DFT results

We ran r²SCAN+rVV10 on Hf2Bi (space group C2/m) and found that its rigidity modulus is 56 GPa and its tensile modulus is 143 GPa.
When the (10-10) surface of YBi3Se6 (space group R-3) is calculated with r²SCAN+rVV10, the surface energy σ is 0.4 J m-2.
When LuPt2B (space group P6_222, #180) is calculated with anisotropic Eliashberg theory in r²SCAN, the Tc within anisotropic Migdal-Eliashberg theory at the r2SCAN level is 0.0 K.
When Ba2GeP2 (space group P2_1/c, #14) is calculated with G0W0@r²SCAN, the hole complexity factor (G0W0) is 1.1, the mh* (G0W0, lightest direction) is 0.61 mₑ, the mh* (G0W0, heaviest direction) is 2.94 mₑ, the assured hole complexity factor (G0W0) is 1.1 and the assured hole density-of-states effective mass (G0W0) is 1.07 mₑ.
When the (10-12) face of TbZrB4 (space group P6/mmm, #191) is calculated with r2SCAN, the workfunction is 3.5 eV.
When MgCd3S4 (space group P-43m, #215) is calculated with r²SCAN+rVV10, at 300 K with vibrations, the vibrationally corrected r²SCAN volume at room temperature is 24.51 A^3/atom.
We ran HSE06 on Zn4BeS5 (space group I-4, #82) and found that its formation enthalpy is -1.0 eV per atom.
We ran HSE06 on EuSnI4 (space group P2/m, #10) and found that its computed lowest direct bandgap is 2.58 eV.
We ran phonons alone in r²SCAN, at 300 K on Er3CSe2 (space group P-3m1, #164) and found that its mean free path of conduction electrons at room temperature with the r2SCAN meta-GGA is 7.4 nm.
We ran Boltzmann equation in the hybrid HSE06 on Rb4Hf5O12 (space group P-3m1, #164) and found that its coherence (tunnelling) conductivity normalised to total κL at room temperature (HSE06 + BTE) is 6.33 %, its κL anisotropy (max/min) at room temperature from the HSE06 phonon BTE is 1.28, its lattice contribution to the thermal conductivity at room temperature, minimized over direction (Boltzmann equation, HSE06 hybrid functional) is 5.60 W/m·K, its HSE06 average phonon linewidth-to-frequency ratio at room temperature is 1.6 % and its HSE06 lattice thermal conductivity κ_lat at room temperature, averaged over x, y and z is 6.64 W/m·K.
We ran r²SCAN+rVV10 on K2PtSe2 (space group Immm, #71) and found that its rigidity modulus is 19 GPa and its tensile modulus is 49 GPa.
When CuPt-ordered In2SbAs is calculated with r²SCAN+rVV10, the bulk modulus K is 52 GPa.
We ran r²SCAN+rVV10 on half-Heusler TiPdSn and found that its phonon thermal conductivity κph in the direction where it is highest, from the Boltzmann equation with r2SCAN at room temperature is 15.60 W/m·K.
When MnGa2S4 (space group I-4, #82) is calculated with r2SCAN, the rigidity modulus is 24 GPa and the tensile modulus is 62 GPa.
We ran r²SCAN+rVV10 on Sr4CaTe5 (space group I4/m, #87) and found that its density ρ is 4.74 g/cm3, its formation energy with respect to competing phases is 8 meV/atom and its cohesive energy is 4.26 eV per atom.
We ran G0W0 with spin-orbit coupling on LiAlSe2 (space group I-42d) and found that its computed energy gap is 4.8 eV. As measured, LiAlSe2 (Pna21) has a band gap of 3.6 eV (powder, optical band gap).
We ran r2SCAN on Zr3TiO8 (space group I-42m, #121) and found that its formation enthalpy is -3.6 eV per atom.
We ran r2SCAN on the (3-2-12) face of Sr6ScAl(BO3)6 (space group R-3, #148) and found that its surface energy σ is 1.1 J m-2.
We ran r²SCAN, from the optical spectrum on La4Te3S (space group R-3m, #166) and found that its plasma frequency ωp of the free electrons is 2.79 eV.
When CuSbSe (space group Pmn2_1, #31) is calculated with r2SCAN, the density ρ is 6.84 g/cm3, the formation energy with respect to competing phases is 62 meV/atom, the cohesive energy is 3.09 eV per atom and the total density of states (TDOS) at EF is 0.34 per eV per atom.
When GaVO4 (space group I-4) is calculated with HSE06, the computed lowest direct bandgap is 5.10 eV and the computed band gap including spin-orbit coupling is 4.93 eV.
We ran r²SCAN, from the elastic constants on LiHfON (space group I4_1md, #109) and found that its longitudinal elastic wave velocity of the polycrystalline aggregate is 6.02 km/s, its polycrystalline shear wave velocity vs is 3.53 km/s and its elastic Debye temperature is 514 K.
We ran r²SCAN+rVV10 on the (010) face of Hg4Se3S (space group Pmn2_1, #31) (remark: perhaps lowered by a distortion) and found that its surface energy σ is 0.3 J m-2.
We ran r2SCAN on the (211) surface of YCrB4 (space group Pbam) and found that its workfunction is 4.1 eV.
When CrAl7 (space group Fm-3m, #225) is calculated with r2SCAN, the principal plasma energy ratio ħω_p,mid/ħω_p,max is 1, the planar-surface αs is 24 %, the T_vis (daylight, 10 nm thick film) is 10 %, the plasmonic quality factor −ε1/ε2 at 633 nm is 0.55, the reflectance at 633 nm is 75 % and the reflectance difference between polarizations at 633 nm is 0 points.
When the (102) face of Ti4Fe2As3 (space group Amm2, #38) is calculated with r2SCAN, the surface energy σ is 1.5 J m-2.
We ran r²SCAN+U on the (10-2) surface of Na2MnGeO4 (space group Pc) and found that its surface energy σ is 0.9 J m-2.
We ran r2SCAN on the (116) surface of MnFe2Co4Ge (space group I4/mmm) and found that its surface energy σ is 2.4 J m-2.
When wurtzite-stannite Li2CdGeS4 is calculated with at 0 K, r²SCAN+rVV10, the largest clamped electro-optic coefficient is 1.97 pm/V, the clamped n³r along the optimal direction is 19.8 pm/V and the maximum ratio of clamped n³r to the dielectric constant in the field direction is 2.59 pm/V.
When the (151) face of Nb2Rh5 (space group Cmmm, #65) is calculated with r2SCAN, the surface energy σ is 2.6 J m-2.
We ran r²SCAN0 on TlBH4 (space group F-43m, #216) and found that its computed lowest direct bandgap is 5.78 eV, its computed band gap including spin-orbit coupling is 5.35 eV, its density ρ is 4.64 g/cm3 and its formation energy with respect to competing phases is 4 meV/atom.
When K2AgRhCl6 (space group P-3m1) is calculated with r²SCAN+rVV10, the volume is 26 A^3/atom.